First-principles data

compound & space group & case & theory & remark & result & observed \\
\hline
monoclinic Bi$_2$Sb$_2$S$_2$Te$_3$Se & Cm & - & r²SCAN+D3(BJ) & - & hole conductivity effective mass (directional harmonic mean) 0.129 m₀; largest normal-mode wavenumber at the simulation cell's Brillouin-zone center 237.4 cm-1; alloy formation enthalpy from the C2/m parent compounds BiSbSTe$_2$ and BiSbSSe$_2$ 12.76 meV atom⁻¹ & - \\
Ta3NbV2N6 & P-6 & - & LDA & - & heat of formation -1.46 eV per atom & - \\
BaHfTe3 & R-3c & - & HSE & - & heat of formation -1.31 eV per atom & - \\
cubic Rb$_2$CsAs & Fm$\bar{3}$m & - & PBEsol+D3(BJ) & - & hole conductivity effective mass (directional harmonic mean) 0.703 m₀; Voigt–Reuss–Hill shear modulus 9.89 GPa; Young's modulus (Voigt–Reuss–Hill average) 25.03 GPa; C$_{11}$ 24.08 GPa; C$_{12}$ 14.63 GPa & - \\
monoclinic titanium triselenide (TiSe$_3$) & P2$_1$/m & - & HSE06+D3(BJ) & doubtful: the gap is so narrow that the bands may be crossed or inverted & calculated electronic band gap 0.08 eV & - \\
trigonal Mg$_2$CaAs$_2$ & P$\bar{3}$m1 & - & PBEsol on HSE06 bands+SOC & - & direction-averaged μ$_e$ at 300 K 79.94 cm²/Vs; μ$_n$ (⊥ c, T = 300 K) 108.8 cm²/Vs; μ$_e$,∥c (300 K) 22.17 cm²/Vs; orientation-averaged mobility of holes at 300 K 112.8 cm²/Vs; basal-plane hole mobility at 300 K 71.57 cm²/Vs; hole drift mobility μ$_p$ (∥ c, T = 300 K) 195.3 cm²/Vs & - \\
monoclinic AlGaInN$_3$ & Cm & - & PET-OMAD-S+D3(BJ) (machine-learned potential) & - & Debye temperature from elastic constants 541.1 K & - \\
Ni8Sn & I4/mmm & +1.5% biaxial strain in the (001) plane & SevenNet-l3i5 (machine-learned potential) & without LO-TO splitting & highest optical phonon frequency at Γ 246 cm-1 & - \\
BS & P-3m1 & - & rev-vdW-DF2 & without LO-TO splitting & highest optical phonon frequency at Γ 1030 cm-1 & BS (rhombohedral layered r-BS, R-3m): highest zone-centre phonon 1041 cm⁻¹ (powder, Raman scattering) \\
rhombohedral RhLaF$_6$ & R$\bar{3}$ & - & r²SCAN & doubtful: it relaxed to a cell whose proportions differ from the given one's by over 8% & effective mass of electrons 2.15 m₀ & - \\
ScMnCo4 & F-43m & - & LDA+U & - & V/N 11.7 A^3/atom & - \\
hexagonal SnPd & P6$_3$/mmc & - & SOGGA & without LO-TO splitting & highest optical phonon frequency at Γ 229 cm-1 & - \\
Ta5W & C2/m & - & r²SCAN & without LO-TO splitting & highest optical phonon frequency at Γ 170 cm-1 & - \\
orthorhombic Au$_2$BaP$_4$ & Fddd & biaxially strained by +1% in the (010) plane & HISS & without LO-TO splitting & highest optical phonon frequency at Γ 493 cm-1 & - \\
Au4PdIn & C2/m & - & optB86b-vdW & doubtful: it includes the strain energy of another functional's geometry & heat of formation -0.16 eV per atom & - \\
tetragonal KRbTe & P4/nmm & - & SevenNet-0 (machine-learned potential) & - & heat of formation -1.03 eV per atom & - \\
wurtzite CdSe & P63mc & -0.5% biaxial strain in the (11-20) plane & DD-RSH-CAM & - & calculated electronic band gap 1.72 eV & unstrained CdSe (P63mc): band gap 1.74 eV (300 K) \\
LiZn2AlO4 & I-42m & - & GGA-PBEsol & - & C$_{13}$ 110.1 GPa; C$_{33}$ 158.1 GPa; C$_{44}$ 76.72 GPa; Poisson's ratio (Voigt–Reuss–Hill average) 0.331; isotropic aggregate V$_P$ 6.501 km/s; polycrystalline transverse sound velocity 3.269 km/s & - \\
indium nitride (InN) & - & +1.5% [1$\bar{1}$00]/[0001] shear strain & CAM-B3LYP & - & energy difference ΔE with respect to the unstrained lattice 0.748 meV atom⁻¹; σ$_{shear}$ 1.014 GPa & - \\
orthorhombic AgCd$_3$Ta$_6$ & Amm2 & - & HSEsol+SOC & - & calculated electronic band gap 0.00 eV & - \\
rhombohedral ScBiSbInO$_6$ & R3 & pressure: 2 GPa & GGA-PBEsol & - & static dielectric constant ε$_0$ 26.6 & - \\
ordered GeS$_{0.25}$Se$_{0.25}$Te$_{0.5}$ & R3m & -1.5% biaxial strain in the (0001) plane & GGA-PBEsol & without LO-TO splitting & highest optical phonon frequency at Γ 232 cm-1 & - \\
rhombohedral Zn$_2$Mg$_3$O$_5$ & R$\bar{3}$m & - & revTPSS & - & effective mass of electrons 0.28 m₀ & - \\
tetragonal TaKAs$_2$ & I$\bar{4}$2d & biaxially strained by +1.6% in the (001) plane & r²SCAN & - & calculated smallest direct gap 0.923 eV & - \\
zinc silicate phase II & - & pressure: 9 GPa & r²SCAN+D3(BJ)-ATM & - & lowest zone-center optical phonon frequency (negative if imaginary) 80.36 cm-1; average high-frequency dielectric constant 3.215; n$_{avg}$ (long-wavelength limit, mean over directions) 1.793; refractive index difference n$_e$ − n$_o$ -0.019 & Zn2SiO4 (willemite) at ambient pressure: refractive index 1.691 (natural mineral); Zn2SiO4 (willemite, R-3) at ambient pressure: size of the birefringence 0.03 (at 589 nm) \\
ZrGe & Cmcm & - & vdW-DF-cx & - & V/N 18.6 A^3/atom & - \\
MgBe3Te4 & P-43m & - & HSE & doubtful: it includes the strain energy of another functional's geometry & alloy formation enthalpy from the F$\bar{4}$3m parent compounds BeTe and MgTe 70.26 meV atom⁻¹ & - \\
BaSrCd$_4$N$_4$ & C2/m & - & r²SCAN+rVV10 & - & V/N 17.0 A^3/atom & - \\
LaZnPO & R-3m & -4.5% uniaxial strain along [11-20] & HSE03 & - & calculated smallest direct gap 1.721 eV; energy difference ΔE with respect to the unstrained lattice 18.47 meV atom⁻¹; σ$_{uniaxial}$ (tensile > 0) -7.117 GPa & unstrained LaZnPO (P4/nmm): band gap 1.5 eV (approximate) \\
KSrCO3F & P-6m2 & - & SevenNet-l3i5 (machine-learned potential) & - & heat of formation -2.46 eV per atom & - \\
tetragonal AlGaBaSe$_4$ & P4/nbm & - & rVV10 & doubtful: it includes the strain energy of another functional's geometry & heat of formation -1.17 eV per atom & - \\
YRu2SiP & I4mm & - & MACE-MPA-0 (machine-learned potential) & without LO-TO splitting & highest optical phonon frequency at Γ 346 cm-1 & - \\